First-principles data

HSE03 predicts that Ba2ZrTiO6 [P4/mmm] (+1.5% biaxial strain in the (001) plane) has a calculated band gap of 3.3 eV. As measured, unstrained Ba2ZrTiO6 (alloy, Pm-3m) has a band gap of 3.3 eV (diffuse reflectance). WC gives silicon pyrophosphate (SiP₂O₇) [P6₃/m] a calculated band gap of 6.0 eV. HSE06 gives a 2D form of InS₃Sb a calculated band gap of 1.6 eV. vdW-DF-cx gives Li2IrO3 [C2/m] (remark: doubtful: the gap is so narrow that the bands may be crossed or inverted) a calculated band gap of 0.1 eV. HSE06@PBE gives BGaK₂O₄ [F4̄3m] (P = 7.5 GPa) a calculated band gap of 5.6 eV. PBE gives cadmium silicon phosphide (CdSiP₂) [P4̄m2] (P = 2 GPa) a calculated band gap of 0.5 eV. Experimentally, CdSiP2 (chalcopyrite, I-42d) at ambient pressure has a band gap of 2.2 eV (0 K). PBE+D3(BJ) gives the magnesium cadmium zinc oxide MgCdZn₂O₄ [P1] a calculated band gap of 0.8 eV. LDA gives the indium lithium oxide InLiO [P4/mmm] (-0.8% isotropic strain within the (110) plane) a calculated band gap of 0.0 eV. PBEsol gives ordered In₀.₄Al₀.₆As [C2] (-0.5% isotropic strain within the (001) plane) a calculated band gap of 1.0 eV. HSE06@PBE predicts that ordered Mg₀.₅Zn₀.₅F₂ [Cmmm] (under +3% shear between [010] and [001]) has a calculated band gap of 7.3 eV. HSE06@PBE predicts that tetragonal rutile tin dioxide (under +2.4% shear between [001] and [100]) has a calculated band gap of 2.7 eV. Experiment gives unstrained SnO2 (P42/mnm) a band gap of 3.59 eV. WC gives titanium dioxide (TiO₂) [P3₁21] (+0.5% uniaxial deformation along [0001]) (remark: doubtful: the cells may differ in a second way, such as a distortion that only some of them made, so their differences needn't come from the stated change) a calculated band gap of 3.5 eV. Experiment gives unstrained TiO2 (anatase, I41/amd) a band gap of 3.2 eV (bulk value). LDA gives Ru2IrAg [Pmm2] (+0.5% biaxial strain in the (001) plane) a calculated band gap of 0.0 eV. HSE06 gives HgPbSeTe [P6₃mc] (+2.4% isotropic strain within the (0001) plane) a calculated band gap of 0.7 eV. RPBE predicts that lithium iron nitride (Li₃FeN₂) [Ibam] (under +1.8% shear between [001] and [100]) has a calculated band gap of 0.0 eV. r2SCAN predicts that a 2D form of tungsten ditelluride (WTe₂) (under an in-plane biaxial strain of +1%) has a calculated band gap of 1.0 eV.